NiPd$_{2}$Co (space group Cm) by EAM (force field) -> V/N 13.1 A^3/atom
ordered Mg$_{0.5}$Zn$_{0.5}$O (space group P3m1), P3m1 atomic arrangement with 33% mixed pairs by optB88-vdW -> V/N 12.2 A^3/atom
Cu$_{7}$Ni (space group Cmmm) by EAM (force field) -> V/N 11.7 A^3/atom
SnSrLi$_{2}$S$_{4}$ (space group I$\bar{4}$2m) by r2SCAN -> V/N 22.4 A^3/atom; vs measured: volume 21.94 Å³/atom (296 K, diffraction)
paraelectric NbLiO$_{3}$, -1% biaxial strain parallel to (11$\bar{2}$0) by PBEsol -> V/N 10.4 A^3/atom; vs measured: unstrained NbLiO3 (R-3c): volume 10.29 Å³/atom (diffraction)
Ta$_{2}$O$_{5}$ (space group Pmm2), +1% biaxial strain parallel to (100) by PET-OMAD-S+D3(BJ) (machine-learned potential) -> V/N 12.4 A^3/atom; vs measured: unstrained Ta2O5 (Pmmm): volume 12.73 Å³/atom (diffraction)
AlInO$_{3}$ (space group R32) by SevenNet-0 (machine-learned potential) -> V/N 10.9 A^3/atom
Bi$_{4}$O$_{3}$Te$_{3}$ (space group C2) by PBE+D3(BJ) -> V/N 26.0 A^3/atom
AlB2-type NbB2 (space group P6/mmm), +2% uniaxial strain along [0001] by LDA -> V/N 9.1 A^3/atom
ordered In$_{0.75}$Ga$_{0.25}$Se (space group P3m1), -2% biaxial strain parallel to (0001) by PBE+D3(BJ) -> V/N 27.4 A^3/atom
Sr2N (space group R-3m) by PBE -> V/N 29.8 A^3/atom
NbMnCo3Cu3 (space group P-4m2) by PBEsol -> V/N 11.7 A^3/atom
V$_{2}$CaO$_{6}$ (space group C2/m) by PBE -> V/N 15.7 A^3/atom
ordered PbS$_{0.25}$Se$_{0.25}$Te$_{0.5}$ (space group P2/m) by LDA -> V/N 28.8 A^3/atom
GeSi$_{2}$N$_{4}$ (space group P2$_{1}$/m), +2% uniaxial strain parallel to [010] by PBEsol -> V/N 11.2 A^3/atom
Ca2InTaO6 (space group P4/mmm) by PBE -> V/N 13.7 A^3/atom
MoP (space group P6$_{3}$/mmc), starting model isostructural with NiAs by WC -> V/N 14.3 A^3/atom; vs measured: MoP (P-6m2): volume 14.35 Å³/atom (diffraction)
B1 ScN by PBEsol -> V/N 11.1 A^3/atom; vs measured: volume 11.39 Å³/atom (diffraction)
CsCl-type RhY, at 4 GPa by PBE -> V/N 19.5 A^3/atom; vs measured: RhY (Pm-3m) at ambient pressure: volume 19.77 Å³/atom (diffraction)
Cu$_{2}$S (space group Pn$\bar{3}$m) by PBEsol -> V/N 19.3 A^3/atom; vs measured: Cu2S (P43212): volume 15.02 Å³/atom (diffraction)
In4TeSeS2 (space group P3m1), P3m1 order with 0% unlike pairs by PET-OMat-S+D3(BJ) (machine-learned potential) -> V/N 29.2 A^3/atom
ordered Zn$_{0.75}$Cd$_{0.25}$Te (space group P$\bar{4}$3m) by LDA -> V/N 29.1 A^3/atom
In$_{2}$BSb$_{3}$ (space group Imm2), -2.4% uniaxial strain parallel to [001] by PBE+D3(BJ) -> V/N 28.3 A^3/atom
LuYLa$_{2}$O$_{6}$ (space group Pm), +0.8% biaxial strain parallel to (100) by PBE -> V/N 15.1 A^3/atom